* Ta₂Ti₅ (I4/mmm): DFT (PBEsol) (remark: without LO-TO splitting) highest Γ-point phonon frequency 245 cm⁻¹
* BiSbSeTe₂ (P2/m): rVV10 (remark: without LO-TO splitting) highest Γ-point phonon frequency 157 cm⁻¹
* Ni₂InF₈ (C2/m), lattice fixed to that of Pd₂InF₈: r2SCAN meta-GGA total magnetic moment per atom 0.45 μ_B/atom
* Pd₃Al₂ (I4/mmm): DFT-LDA D(E) averaged from about 0.2 eV below to about 0.2 eV above E_F 0.323 states/eV per atom
* SnGe₂SiO₈ (Immm): DFT (PBEsol) static dielectric constant 35.4
* HfMoSn₂S₈ (C2/m): vdW-DF3-opt2 D(E) averaged from about 0.4 eV below to about 0.4 eV above E_F 0.456 states/eV per atom
* Ca2In2S5 (P-3m1), +1.6% biaxial strain in the (0001) plane, other dimensions held: HSE06+D3 calculated E_g 1.57 eV
* Cd₂HfSnO₆ (R3), -3% biaxial strain parallel to (0001): DFT (PBEsol) cell volume per atom 12.2 A^3/atom
* ZrPdAgSn (F-43m): HSE06 hybrid DFT (remark: without LO-TO splitting) highest Γ-point phonon frequency 158 cm⁻¹
* WTlOI₃Br (Cm): rVV10 D(E) averaged from about 0.4 eV below to about 0.4 eV above E_F 0.555 states/eV per atom, Voigt–Reuss–Hill shear modulus 18.10 GPa, VRH Young's modulus 45.52 GPa, maximum zone-centre phonon frequency ω_max of the modelled cell 429.0 cm⁻¹, ΔH_mix relative to WTlOBr₄ (C2/m) and WTlOI₄ (C2/m) 0.718 meV per atom, ν_VRH 0.258
* CsRb3I8 (Cm): r2SCAN meta-GGA (remark: doubtful) m_h* (harmonic average over directions) 0.441 mₑ
* ScPdPtSn (F-43m): PET-MAD-S 1.6 (machine-learned potential) cell volume per atom 17.6 A^3/atom
* AgInC₄N₄ (P-43m): r²SCAN+D3(BJ)-ATM cell volume per atom 26.0 A^3/atom
* Ge5S4Se (R-3m): HISS+SOC (remark: doubtful) average electron effective mass 0.11 mₑ
* Ti₂N₂O (Cmc2₁): r2SCAN meta-GGA cell volume per atom 16.4 A^3/atom
* 3R-MoS2 (R3m), +2% uniaxial strain along [1-100]: rVV10 strain-induced change in total energy 4.006 meV per atom, longitudinal stress in uniaxial tension (+) or compression (−) 3.582 GPa
* BaPtGe₃ (Fmm2): HSE06 hybrid DFT cell volume per atom 21.5 A^3/atom [experiment: BaPtGe3 (I4mm): volume 21.31 Å³/atom (293 K, diffraction)]
* BeCdZn₂Te₄ (R3m): DFT (PBEsol) incompressibility 49 GPa
* Cs₂LiInCl₆ (P-3m1), +0.75% [1-100] uniaxial strain: HSE06 hybrid DFT lowest zone-center optical phonon frequency (negative if imaginary) 29.20 cm⁻¹
* LuScZnIn (I4/mmm), under biaxial strain of +3% in the (110) plane, other dimensions fixed: r²SCAN+SOC D(E) averaged from about 0.2 eV below to about 0.2 eV above E_F 0.659 states/eV per atom, strain-induced change in total energy 17.90 meV per atom, ⟨σ_∥⟩ (tension positive) 4.183 GPa
* CrB-type vanadium monoboride, uniaxially strained by -2.4% along [010], zero transverse strain: DFT (PBEsol) lowest zone-center optical phonon frequency (negative if imaginary) 292.4 cm⁻¹
* MgAu₂ZnSn (P3m1): vdW-DF3-opt1 calculated E_g 0.00 eV
* TaZnGa2 (P4/mmm): r2SCAN meta-GGA phonon-limited basal-plane resistivity at 300 K 22.52 μΩ-cm, 300 K lattice-scattering resistivity along c 21.27 μΩ-cm, EPC constant λ 0.871, mean free path l_e of conduction electrons at 300 K 4.556 nm
* TaMoCN (P-3m1): r2SCAN meta-GGA a-axis lattice constant 2.931 Å, unit-cell parameter c 11.52 Å, crystallographic density D_x 11.74 g/cm3, average nearest-neighbour interatomic distance 2.187 Å